Calculated properties

HSE06 predicts that monoclinic Sb2Se3 (C2/m) (remark: doubtful: the step to a band edge, which was taken from another method's bands, may not hold here) has a theoretical smallest direct gap of 0.536 eV. In experiments on Sb2Se3 (orthorhombic, Pnma), the smallest direct gap is 1.17 eV (298 K).
PBE0@PBE predicts that 2H-PbI2 (P-3m1) has a theoretical smallest direct gap of 3.542 eV. As measured, it has a band gap of 2.32 eV (hexagonal, 298 K).
HSE06@PBE gives rhombohedral Zn2SnSiO6 (R3) ((0001) plane strained biaxially by +3%) a theoretical smallest direct gap of 3.446 eV.
r2SCAN predicts that GaAl3O6 (R3) has a theoretical smallest direct gap of 5.414 eV. Experimentally, GaAl3O6 (alloy, R-3c) has a band gap of 7.88 eV (film, XPS energy-loss onset).
PBE predicts that rhombohedral Li2TaNbO6 (R3) has a theoretical smallest direct gap of 3.478 eV.
PBEsol gives cubic SrTiO3 (Pm-3m) (-4.5% uniaxial strain along [111], other dimensions held) a theoretical smallest direct gap of 1.958 eV. Measurements on unstrained SrTiO3 (cubic perovskite, Pm-3m) find a smallest direct gap of 3.75 eV (Γ-Γ).
HSE06@PBE gives hexagonal Y2InGaO6 (P-6m2) ((0001) plane strained biaxially by +2%) a theoretical smallest direct gap of 4.221 eV.
PBEsol gives Ge3Si (P3m1) (+2.25% shear strain between [0001] and [11-20]) (remark: doubtful: the gap is so narrow that the bands may be crossed or inverted) a theoretical smallest direct gap of 0.053 eV.
HSE06 predicts that double perovskite Ba2YTaO6 (Fm-3m) (under 2.5 GPa pressure) has a theoretical smallest direct gap of 5.017 eV. In experiments on Ba2YTaO6 (Fm-3m) at ambient pressure, the band gap is 4.6 eV (powder, diffuse reflectance).
r2SCAN gives orthorhombic SnGeS3Se (Ima2) a theoretical smallest direct gap of 0.503 eV.
mBJ gives wurtzite InN (P63mc) (+1.5% biaxial strain in the (10-10) plane, other dimensions held) a theoretical smallest direct gap of 0.695 eV. Experiment gives unstrained InN (P63mc) a band gap of 0.7 eV (300 K, direct).
PBEsol gives rhombohedral InGaS3 (R3c) a theoretical smallest direct gap of 0.531 eV. Experimentally, InGaS3 (P61) has a band gap of 2.73 eV (imaging spectroscopic ellipsometry).
HSE06@PBE gives trigonal In3GaSe3S (P3m1) (under 2 GPa pressure) a theoretical smallest direct gap of 1.126 eV.
PBE0 predicts that rhombohedral Al2O3 (R-3) has a theoretical smallest direct gap of 8.526 eV. Experiment gives Al2O3 (α (sapphire), R-3c) a band gap of 8.8 eV.
r2SCAN predicts that cubic HfPtSi (F-43m) has a theoretical smallest direct gap of 2.466 eV.
GW (G0W0 from PBE) gives Ca3AsSb (Pm-3m) (-2.4% uniaxial strain along [110]) a theoretical smallest direct gap of 0.912 eV.
r2SCAN gives rhombohedral BaSrZr2O6 (R3m) a theoretical smallest direct gap of 3.833 eV.
HSE06 predicts that tetragonal AuBr (P42/ncm) ((001) plane strained biaxially by -2.4%) has a theoretical smallest direct gap of 2.079 eV.
PBEsol gives ZrSiO4 (Cmmm) a theoretical smallest direct gap of 1.365 eV.
PBE0@PBE gives trigonal AlGa2N3 (P3m1) a theoretical smallest direct gap of 4.501 eV. In the lab, AlGa2N3 (alloy, P63mc) shows a band gap of 4.09 eV (film, photoluminescence peak).
GW (G0W0 from PBE) gives trigonal NaLi5Sb2 (P3m1) a theoretical smallest direct gap of 2.174 eV.
AM05 gives tetragonal Rb3K3Ag2O2 (P-4m2) a theoretical smallest direct gap of 0.167 eV.
PBEsol predicts that trigonal Mg2ZnCd3SSe5 (P3m1) has a theoretical smallest direct gap of 0.780 eV.
r2SCAN gives orthorhombic HgMgSeTe (Pmm2) a theoretical smallest direct gap of 0.810 eV.
HSE06@PBE gives a two-dimensional structure of In3Al2GaS6 a theoretical smallest direct gap of 2.984 eV.
GW (G0W0 from PBE) predicts that GaBN2 (P-62m) has a theoretical smallest direct gap of 3.655 eV.
B3PW91 gives rhombohedral Ru4SnSi3 (R3) (in the unit cell of Ru4GeSi3) (remark: doubtful: the step to a band edge, which was taken from another method's bands, may not hold here) a theoretical smallest direct gap of 1.031 eV.
LDA gives hexagonal GaN (P-6m2) (remark: doubtful: it relaxed to a cell whose proportions differ from the given one's by over 8%) a theoretical smallest direct gap of 1.079 eV. Experimentally, GaN (wurtzite, P63mc) has a band gap of 3.5 eV.
BLYP gives rhombohedral Pb4S2SeTe (R3m) a theoretical smallest direct gap of 0.680 eV.
PBE gives trigonal Y2InN3 (P-3m1) (uniaxial strain ε = -1% along [0001]) a theoretical smallest direct gap of 0.992 eV.
r2SCAN+rVV10 gives monoclinic ScInS3 (Cm) a theoretical smallest direct gap of 1.502 eV.
PBEsol gives trigonal BaCd2P2 (P-3m1) a theoretical smallest direct gap of 0.831 eV. Experiment gives it a band gap of 1.46 eV (powder, photoluminescence).